[HISS+SOC] AlSiGe2C3N in Pm: mean atomic volume = 11.0 Å³/atom
[rev-vdW-DF2] In2B2N3As in P3m1: mean atomic volume = 13.4 Å³/atom
[SevenNet-0 (machine-learned potential)] tetragonal Ba2WCuO6 in I4/mmm, under biaxial strain of +1% in the (001) plane: mean atomic volume = 14.2 Å³/atom; vs measured: unstrained Ba2WCuO6 (I4/m): volume 13.37 Å³/atom (diffraction)
[GGA-PBEsol] monoclinic CsY5S8 in C2/m: mean atomic volume = 26.4 Å³/atom
[GGA-PBEsol] orthorhombic Y2Pt10Al3Ga in Amm2: mean atomic volume = 15.6 Å³/atom
[MACE-MPA-0 (machine-learned potential)] cubic BaPbGe2O6 in Fm-3m: mean atomic volume = 12.3 Å³/atom
[r2SCAN0] trigonal SrRuTeO6 in P312: mean atomic volume = 13.9 Å³/atom
[GGA-PBEsol] tetragonal HfFePd6 in P4/mmm, under biaxial strain of -1.6% in the (001) plane: mean atomic volume = 14.5 Å³/atom